Computed values

PET-OMat-S (machine-learned potential) run on BaCuCrAs2 in I-4m2, (100) facet, 8.1 Å thick finished: surface energy = 0.73 J/m²
HSE06 run on manganese mononitride in I4/mmm, boron substitutional on nitrogen (B_{N}), substitution level 1/16 (remark: doubtful: it includes the strain energy of another functional's geometry) finished: substitution energy = 2.50 eV
r2SCAN+SOC run on LaPtAlSi2 in I4mm, (100) surface, 8.7 Å film finished: surface energy = 1.08 J/m²
HSE06 run on Nb3V2W3 in Cmmm finished: N(E) within ~0.4 eV of EF = 0.858 states/eV per atom, max. Γ phonon freq. (computed cell) = 280.1 cm⁻¹, energy relative to the composition-weighted average of V5W3 and Nb5W3 in their Cmmm forms = 32.28 meV atom⁻¹
HSE06 run on La2TiIr3Si4 in C222, indium substitutional on silicon (In_{Si}) (site 2 of 3), substitution level 1/12 finished: substitution energy = 1.76 eV
PET-OMat-S (machine-learned potential) run on MgLa2Zn3In4 in P-4m2, neutral indium vacancy defect (Vac_{In}) (site 1 of 3), relative to the pure elements, supercell of 30 atoms finished: ΔEf = 1.43 eV
HSE06 run on CdAl4AsP3S in Pm finished: median optical excitation energy = 5.743 eV
PBEsol run on Ba9In4 in I4/m finished: computed band gap = 0.00 eV
LDA run on Sc4BiAsSe2 in P2/m, neutral Sc vacancy (next to 1 As, 2 Bi and 3 Se), 32-atom cell finished: N(E) within ~0.4 eV of EF = 0.403 states/eV per atom
HSE06 run on Ti2PtPdGa2 in P-6m2, Hg substituting for Ga (next to 3 Pd, 2 Pt and 6 Ti), 25% Hg finished: N(E) within ~0.4 eV of EF = 0.451 states/eV per atom
rVV10+SOC run on MnSnS4 in P2/m, sheet, 1 layer finished: magnetic moment = 0.50 μB per atom
PBEsol run on Ti2CrRh in P4/mmm, neutral titanium antisite on the chromium site (Ti_{Cr}), relative to the pure elements, supercell of 32 atoms finished: ΔEf = 0.29 eV
PBEsol run on Cu4Si in I4/m, (110) facet, 7.9 Å thick finished: N(E) within ~0.2 eV of EF = 0.341 states/eV per atom
LDA run on Cs2GeI4 in I4/mmm, (100) surface, 14.5 Å film (remark: doubtful: it includes the strain energy of another functional's geometry) finished: surface energy = 0.22 J/m²
HSE06 run on Hg2PoTe in P4/mmm finished: bulk modulus = 52 GPa
HSE12 run on GdMnO3 in Pnma, (001) surface, 10.6 Å film (remark: not the ground state) finished: computed band gap = 1.49 eV; vs experiment: bulk GdMnO3 (Pnma): band gap 1.2 eV (UV-visible absorption)